Computed values

In5PAs4 in I-4, (100) surface, 14.3 Å film by DFT-PBEsol => ionization potential 4.46 eV
monoclinic Li3FeN2 in #15, substitutional Ag on the Li site (next to 2 Fe, 4 Li and 4 N), 1 out of 12 by DFT-r2SCAN => D(E) averaged from about 0.4 eV below to about 0.4 eV above EF 0.332 states/eV per atom, electron spin polarization in an energy window around EF 50.97 %, net μ_spin per cell 10.59 μ_B, largest local spin magnetic moment μ_spin 2.422 μ_B
trigonal Pt2Ga3 in #164, substitutional Cd on the Ga site (6-fold site), 5.56% Cd substitution by DFT-r2SCAN => unit-cell parameter a 4.265 Å, lattice constant c 5.255 Å, avg. dopant–NN distance (6 neighbors) 2.733 Å, ΔV/V (per-atom volumes) 1.127 %
hcp Cd in P63/mmc, (0001) surface, 13.2 Å film by PBEsol+D3(BJ) (remark: doubtful) => D(E) averaged from about 0.2 eV below to about 0.2 eV above EF 0.261 states/eV per atom
orthorhombic WO2Br2 in #51, two-dimensional structure, number of layers: 2 by DFT-PBE => ionization potential 6.75 eV
orthorhombic Co2NiSi6 in #71 by DFT-PBE => V/N 12.9 A^3/atom
rhombohedral B2CTe in #160, two-dimensional structure, number of layers: 2 by rVV10 => mean nearest-neighbor separation 1.801 Å, height difference Δz between the highest and lowest atoms 9.291 Å, average interlayer spacing 6.202 Å
monoclinic MgAl in #10, (001) surface plane, film thickness 22.7 Å by DFT-PBE => theoretical VBM–CBM gap 0.00 eV [observed: bulk MgAl (phase not stated): band gap 0 eV (metallic, no gap)]
orthorhombic Mo2C in #60 by DFT-PBE => unit-cell parameter a 4.751 Å, cell parameter along the b axis 6.060 Å, lattice constant c 5.221 Å, mass per unit volume 9.010 g/cm3, mean nearest-neighbor separation 2.102 Å, smallest interatomic separation 2.102 Å [observed: a = 4.733, b = 6.029, c = 5.205 Å (orthorhombic beta phase, 300 K, Pbcn setting, powder XRD, on the paper's own axes), density 9.18 g/cm³ (orthorhombic, 298 K)]
Ga6AsSb5 in P3m1, neutral As-on-Ga antisite (site 1 of 6), 36-atom cell, from the pure elements by DFT (LDA) (remark: doubtful) => formation energy 1.50 eV
tetragonal AgReO4 in #88, (001) surface plane, film thickness 8.5 Å by SCAN => theoretical minimum direct band gap 2.291 eV
Sn2Ge2SSe3 in Pm, sheet, 1 layer by rev-vdW-DF2 (remark: doubtful) => ionization potential 4.93 eV
C54 TiSi2 in Fddd, (001) surface, 6.4 Å film by DFT-r2SCAN => D(E) averaged from about 0.2 eV below to about 0.2 eV above EF 0.796 states/eV per atom
tetragonal CdZnSe2 in #115, neutral Zn vacancy, in-plane strain: +3% biaxial, plane: (001), cell size: 32 atoms, μi = μi(pure element) by DFT-PBEsol => formation energy 3.25 eV
Pt5TlSi in P4/mmm, Pb substituting for Tl, under +2.25% of biaxial strain in the (001) plane (on the ordered crystal's own axes), 1 in 4 by PET-MAD-S 1.6 (machine-learned potential) => ΔE_sub -0.23 eV
rhombohedral Ge5Si2C3 in #160, (11-20) surface plane, film thickness 6.9 Å by DFT-r2SCAN => theoretical minimum direct band gap 0.342 eV
orthorhombic Ta2WMoSi8 in #35, (010) surface plane, film thickness 8.0 Å by DFT-r2SCAN => mean nearest-neighbor separation 2.521 Å, film thickness (nucleus to nucleus) 6.386 Å, smallest interatomic separation 2.500 Å
orthorhombic WVO4 in #65, (100) surface plane, film thickness 13.3 Å by DFT-PBE => net magnetic moment μ 0.29 μB per atom
tetragonal TiMoN in #119 by PET-MAD-S 1.6 (machine-learned potential) => lowest optical-branch frequency at the BZ center (negative for an imaginary mode) 197.4 cm^-1
ThSb, thin film exposing the (001) face, approximately 13 Å thick, with Sn on the outermost Sb sites by DFT-PBEsol => electron work function 3.97 eV
stannite Cu2ZnGeS4 in I-42m, neutral Cu vacancy, 32-atom cell by DFT-r2SCAN => mean outward displacement of first-shell atoms from the defect site -0.063 Å, maximum host-atom displacement 0.075 Å
hexagonal MoN in #194, substitutional O on the N site, 1 out of 16 by DFT-r2SCAN => ΔE_sub -0.55 eV
tetragonal GeSe2 in #122, (110) surface plane, film thickness 10.7 Å by DFT-PBE => surface energy per unit area 0.40 J/m²
rhombohedral K2ZnS2O6 in #166 by DFT-PBEsol => formation energy per atom -1.64 eV atom⁻¹
Ga3As2P in I-4m2, (100) surface, 4.0 Å film by DFT-r2SCAN => theoretical VBM–CBM gap 1.89 eV
tetragonal HfSi2N4 in #122 by DFT-PBEsol => formation energy per atom -1.32 eV atom⁻¹
tetragonal NiIn2 in #140, (101) surface plane, film thickness 10.3 Å by DFT-PBEsol => electron work function 4.30 eV
monoclinic Sn2SiGe3 in #8 by DFT-PBEsol => formation energy per atom 0.05 eV atom⁻¹
C14 W2Ni3Si, (10-10) surface plane, film thickness 12.3 Å by DFT-PBEsol => D(E) averaged from about 0.2 eV below to about 0.2 eV above EF 1.127 states/eV per atom
cubic NiCu2Al in #216, (110) surface plane, film thickness 6.0 Å by DFT-PBE => D(E) averaged from about 0.2 eV below to about 0.2 eV above EF 0.492 states/eV per atom
trigonal SrZn2As2 in #164, (11-20) surface plane, film thickness 4.3 Å by DFT-PBE => surface energy per unit area 0.50 J/m²
trigonal SnSiC2 in #156, (11-20) surface plane, film thickness 8.4 Å by DFT-PBE => CBM depth below vacuum 4.51 eV